[vdW-DF3-opt1] YIr2Al3 in P6/mmm: energy of formation = -0.84 eV per atom
[GGA-PBEsol] YK2BiSeS3 in #6: mean electron mass = 0.39 electron masses
[PET-OMat-S (machine-learned potential)] NbRhCo2Ni2 in #44: bulk modulus = 206 GPa
[evGW0@r²SCAN] MgGa2SiN4 in #121, external pressure of 6 GPa: calculated smallest direct gap = 5.264 eV
[HSE] CaCd2As2 in #164: calculated band gap = 0.99 eV
[PET-OMAD-S (machine-learned potential)] rock-salt SnSb in Fm-3m: shear modulus (Hill average) = 27.15 GPa, Young's modulus (Hill average) = 69.89 GPa, elastic constant C11 = 126.8 GPa, elastic constant C12 = 18.68 GPa, elastic constant C44 = 16.45 GPa, Poisson's ratio (Hill average) = 0.287
[PET-OMAD-S (machine-learned potential)] HfTiN2S in #107, (001) in-plane biaxial strain of -0.5% (remark: without LO-TO splitting): top optical phonon = 668 cm⁻¹
[DD-PBE0+SOC] Y2In2GaN5 in R-3m: calculated smallest direct gap = 2.119 eV
[SevenNet-l3i5+D3(BJ) (machine-learned potential)] LaScIn2O6 in #148, -1.6% uniaxial deformation along [11-20]: volume = 15.1 Å³ per atom
[LDA] GeSbS3 in R-3: elastic constant C33 = 38.13 GPa, elastic constant C44 = 14.48 GPa, Poisson's ratio (Hill average) = 0.280
[HSE] CuGaS2 in #166: volume = 19.4 Å³ per atom [experiment: CuGaS2 (I-42d): volume = 18.75 Å³/atom (diffraction)]
[optB86b-vdW] VRhGe in #216: volume = 16.0 Å³ per atom